DFT results

[PBE0] AgSbCl4 (space group C2/m), +3% biaxial strain in the (100) plane: computed smallest direct gap = 3.446 eV
[PBE0@PBE] zinc metastannate (space group R32), at a pressure of 5 GPa: computed smallest direct gap = 3.975 eV [lab value: ZnSnO3 (R-3) at ambient pressure: optical gap 3.7 eV (at an unstated temperature, by optical absorption)]
[PBE0@PBE] Mg₂ZnO₃ (space group I4/mmm), +1.6% isotropic strain within the (001) plane: computed smallest direct gap = 5.620 eV
[LDA] arsenic, two-dimensional structure, uniaxial strain of +3% in the sheet plane, transverse to the shortest primitive vector, no Poisson relaxation: computed smallest direct gap = 0.191 eV
[HSE06@PBE] Mg₈S₄Se₃Te (space group P3m1): computed smallest direct gap = 2.011 eV
[GFN1-xTB (tight binding)] 6H-SiC (space group P63mc), started as P63mc: computed smallest direct gap = 2.961 eV [lab value: SiC (3C, F-43m): smallest direct gap 6.0 eV (298 K)]
[HSE06@PBE] ordered W₀.₅Mo₀.₅S₂ (space group Cm), -3.6% isotropic strain within the (100) plane: computed smallest direct gap = 1.924 eV [lab value: unstrained W0.5Mo0.5S2 (alloy, P63/mmc): smallest direct gap 1.85 eV (photoluminescence)]
[RPBE] K3NbO8 (space group I-42m), +2.4% biaxial strain in the (100) plane: computed smallest direct gap = 2.989 eV
[HSE06@PBE] BaPbZr2O6 (space group Cmmm): computed smallest direct gap = 4.498 eV
[HSE06@PBE] LaYTa₂O₈ (space group P2): computed smallest direct gap = 6.079 eV
[GLLB-SC] SrCdBiF (space group P4/nmm): computed smallest direct gap = 0.981 eV
[r2SCAN] LiAgF₄ (space group P2₁/c), +4.5% axial strain in the [100] direction: computed smallest direct gap = 2.021 eV
[r2SCAN] K₂Li₈NbSbO₁₀ (space group P1): computed smallest direct gap = 4.273 eV
[HSEsol] LiICl2 (space group R-3m): computed smallest direct gap = 3.170 eV
[LDA] nickel phosphorus triselenide (space group R3), +0.75% isotropic strain within the (0001) plane: computed smallest direct gap = 0.392 eV [lab value: unstrained NiPSe3 (C2/m): optical gap 1.2 eV]
[HSE06] Pb2HfTiO6 (space group Pmm2), +1% biaxial strain in the (001) plane, other dimensions held: computed smallest direct gap = 3.667 eV
[B3PW91] ordered InAs₀.₅P₀.₅ (space group P3m1): computed smallest direct gap = 1.000 eV
[HSE03] nitratine (sodium nitrate) (space group R3̄c), -2% isotropic strain within the (0001) plane: computed smallest direct gap = 5.006 eV
[HSE06@PBE] Ca₃PSb (space group Pmm2), -0.75% isotropic strain within the (010) plane: computed smallest direct gap = 0.920 eV
[GLLB-SC] Hf3N4 (space group Fd-3m): computed smallest direct gap = 2.605 eV [lab value: Hf3N4 (I-43d): band gap 1.8 eV (at an unstated temperature, by x-ray absorption and emission)]
[PBE0@PBE] rubidium hexafluoroantimonate (space group R3̄), -1.2% isotropic strain within the (101̄0) plane: computed smallest direct gap = 8.302 eV
[LAK] InGaAlN₃ (space group P6₃mc): computed smallest direct gap = 1.671 eV
[PBEsol] BaCaZr₂O₆ (space group Pm), cell parameters taken from BaCaTi₂O₆: computed smallest direct gap = 3.370 eV
[HSE06@PBE] SnPtSe₄, two-dimensional structure, +2% in-plane biaxial strain: computed smallest direct gap = 1.889 eV